Q: What does RS-DDH give for Ga4P3As (Cc)?
A: The calculated largest gap near E_F is 1.833 eV and the calculated electronic gap between occupied and empty levels is 1.833 eV.
Experimentally, GaP0.75As0.25 (alloy, F-43m) has a band gap of 2.12 eV (300 K, indirect, single-crystal epitaxial film, optical measurement).

Q: What does r2SCAN give for rhodium incorporated on the germanium sublattice in cubic indium germanate (1 of 8 replaced) (remark: doubtful: the run may have ended in a false, metastable or unconverged electronic or spin state)?
A: The calculated largest gap near E_F is 1.113 eV and the calculated electronic gap between occupied and empty levels is 0.000 eV.
When undoped In2Ge2O7 (C2/m) is measured, the band gap is 4.43 eV.

Q: What does HSE06 give for Al3 As6 In4 Sb1 (Cm)?
A: The calculated largest gap near E_F is 0.837 eV and the calculated electronic gap between occupied and empty levels is 0.837 eV.

Task: estimate the r2SCAN+D3(BJ) result for BiGaTeO6 (P312).
Answer: calculated largest gap near E_F 2.856 eV and calculated electronic gap between occupied and empty levels 2.856 eV
Measurements on it find a band gap of 3.49 eV (298 K, UV-vis diffuse reflectance).

Task: estimate the DD-RSH-CAM result for Sr2ScBiO6 (P21/c).
Answer: calculated largest gap near E_F 5.052 eV and calculated electronic gap between occupied and empty levels 5.052 eV

Task: estimate the evGW0@r2SCAN result for a neutral vacancy on the iodine sublattice (site 2 of 2) in I2 S2 Zr1 (P-1) (30 atoms/cell) (remark: doubtful).
Answer: calculated largest gap near E_F 1.272 eV

Q: What does HSE06 give for a neutral vacancy on the sulfur sublattice (4-fold site) in Cd3 S2 Se2 Zn1 (Amm2) (32 atoms/cell)?
A: The calculated largest gap near E_F is 1.210 eV and the calculated electronic gap between occupied and empty levels is 1.210 eV.

Task: estimate the r2SCAN+D4 result for P substituting for Si in α-cristobalite SiO2 (P41212) (1 in 16).
Answer: calculated largest gap near E_F 6.200 eV and calculated electronic gap between occupied and empty levels 0.000 eV
In experiments on undoped SiO2 (α-quartz, P3121), the band gap is 8.9 eV.